First-principles data

crystal & space group & system & functional & result & experiment \\
\hline
Ge$_{2}$S$_{3}$Se & Cm & - & r²SCAN+D3(BJ) & volume 26.8 Å³/atom & - \\
TaVPt$_{6}$ & Cmmm & (001) biaxial strain, ε = +1.6% & PBEsol & net moment 0.08 μB/atom & - \\
D1a WNi$_{4}$ & - & - & r2SCAN & resistivity from phonons at 300 K (in the basal plane) 32.96 μΩ cm; resistivity from phonons at 300 K (along c) 18.72 μΩ cm; electron-phonon coupling constant λ 0.226; electrons' mean free path at 300 K 5.173 nm & - \\
zinc metagermanate ilmenite & - & - & r²SCAN-L & calculated band gap 2.75 eV & - \\
Ti4C2GeSn & P-6m2 & - & LDA & density of states within about 0.2 eV of the Fermi level 0.425 states/eV per atom & - \\
Y$_{2}$CuAgSn & Amm2 & - & HSE06 & lowest optical phonon at the zone centre (negative if imaginary) 68.00 cm⁻¹ & - \\
Ba2Er2O5 & C2/m & +2.25% biaxial strain in the (010) plane & PBEsol & net moment 0.67 μB/atom & - \\
Cu3Au-type PdCu$_{3}$ & - & P = 1.5 GPa & LDA & volume 11.8 Å³/atom & PdCu3 (Pm-3m) at ambient pressure: volume = 12.56 Å³/atom (diffraction) \\